According to SevenNet-0 (machine-learned potential), Au1 V1 Zr1 (P4/nmm) (under an applied pressure of 2.5 GPa) has a cell volume per atom of 18 Å^3/atom.

At the r2SCAN+rVV10 level, Cr2 S6 V1 (P-31m) shows a cell volume per atom of 17 Å^3/atom.

According to GFN1-xTB (tight binding), ordered Ga0.75Al0.25P0.25As0.75 (R3m) (under an applied pressure of 6 GPa) has a cell volume per atom of 21 Å^3/atom.

At the PET-OMAD-S (machine-learned potential) level, C1 Ge4 Sn3 (P3m1) (+2% [0001] uniaxial strain) shows a cell volume per atom of 24 Å^3/atom.

According to rev-vdW-DF2, Se (C222_1) (remark: doubtful: it relaxed to a cell whose proportions differ from the given one's by over 8%) has a cell volume per atom of 29 Å^3/atom. Experiment gives Se (P21/c) a volume of 29.81 Å³/atom (299 K, diffraction).

According to PET-OMat-S (machine-learned potential), RbKCaSnO4 (P2/m) (+1.5% biaxial strain in the (001) plane) has a cell volume per atom of 16 Å^3/atom.

At the r2SCAN meta-GGA level, Ba1 Cu2 (P6/mmm) shows a cell volume per atom of 25 Å^3/atom.

According to SG4, Al2 B6 Ga1 (R-3m) has a cell volume per atom of 9 Å^3/atom.

According to SOGGA, Ag1 Au5 Zn2 (I4/mmm) has a cell volume per atom of 16 Å^3/atom.

At the MACE-MPA-0 (machine-learned potential) level, Au2 Cu9 Ga1 (P-3m1) shows a cell volume per atom of 13 Å^3/atom.

According to PET-OMat-S (machine-learned potential), TaCoRh (C2/m) (-1% biaxial strain in the (001) plane) has a cell volume per atom of 14 Å^3/atom.

According to PET-OMAD-S (machine-learned potential), Cu2 P1 (Fm-3m) has a cell volume per atom of 13 Å^3/atom.

At the DFT (PBEsol) level, Ba1 O3 Sn1 (R-3c) shows a cell volume per atom of 14 Å^3/atom. As measured, Ba1 O3 Sn1 (Pm-3m) has a volume of 13.87 Å³/atom (diffraction).

At the r2SCAN+D3(BJ) level, As1 S3 Sb1 (Pmn2_1) shows a cell volume per atom of 23 Å^3/atom.

According to PET-MAD-S 1.6+D3(BJ) (machine-learned potential), cubic TiS2 (Fd-3m) (-0.75% biaxial strain in the (110) plane) has a cell volume per atom of 19 Å^3/atom. In the lab, unstrained TiS2 (C2/m) shows a volume of 39.12 Å³/atom (diffraction).

According to SevenNet-0 (machine-learned potential), Ga3 Hf1 Rh6 Zr2 (Immm) (under an applied pressure of 5 GPa) has a cell volume per atom of 15 Å^3/atom.

At the r2SCAN meta-GGA level, Li1 Lu1 Pt1 Sn1 (F-43m) shows a cell volume per atom of 18 Å^3/atom.

At the BLYP level, Al1 Co2 Ge2 (P-3m1) shows a cell volume per atom of 15 Å^3/atom.

According to r2SCAN meta-GGA, B4 Y1 Zr1 (P6/mmm) (1:1 superlattice) has a cell volume per atom of 11 Å^3/atom.

At the DFT (PBEsol) level, La1 Na1 Te2 (P-3m1) shows a cell volume per atom of 34 Å^3/atom.

According to HISS, Bi2 Cu1 O6 Ru1 (R3) (remark: not the ground state; doubtful) has a cell volume per atom of 13 Å^3/atom.

According to r2SCAN+rVV10, Ag1 F2 Na1 (P6_3/mmc) has a cell volume per atom of 13 Å^3/atom.

At the EAM (force field) level, Ag1 Pt1 (P4/nmm) (2:2 superlattice) shows a cell volume per atom of 16 Å^3/atom.

At the DFT (PBEsol) level, Ge2 Mg1 Pb2 S5 (R3m) shows a cell volume per atom of 21 Å^3/atom.

According to HSE06+D3, Hf2 S6 Ti1 (P-3m1) ((0001) plane strained biaxially by -2%) has a cell volume per atom of 21 Å^3/atom.

At the SevenNet-0 (machine-learned potential) level, Fe1 Mo3 V4 (Fmmm) shows a cell volume per atom of 14 Å^3/atom.

At the DFT (PBEsol) level, Ca1 Ir1 Si3 (I4mm) shows a cell volume per atom of 17 Å^3/atom.

At the DFT (PBEsol) level, Sr3CoO6 (C2/m) shows a cell volume per atom of 14 Å^3/atom.

At the r2SCAN meta-GGA level, SnSi3 (P3m1) (at 2 GPa) shows a cell volume per atom of 23 Å^3/atom.

According to r2SCAN meta-GGA, C4 Hf1 Mo1 Ti2 (P2/m) has a cell volume per atom of 11 Å^3/atom.

According to r2SCAN meta-GGA, Al5 Co4 Pt1 (P4/mmm) has a cell volume per atom of 12 Å^3/atom.

At the r2SCAN meta-GGA level, Ge2N2O (Cmc21) (-1% uniaxial strain along [010]) shows a cell volume per atom of 14 Å^3/atom. Measurements on unstrained Ge2N2O (Cmc21) find a volume of 13.68 Å³/atom (diffraction).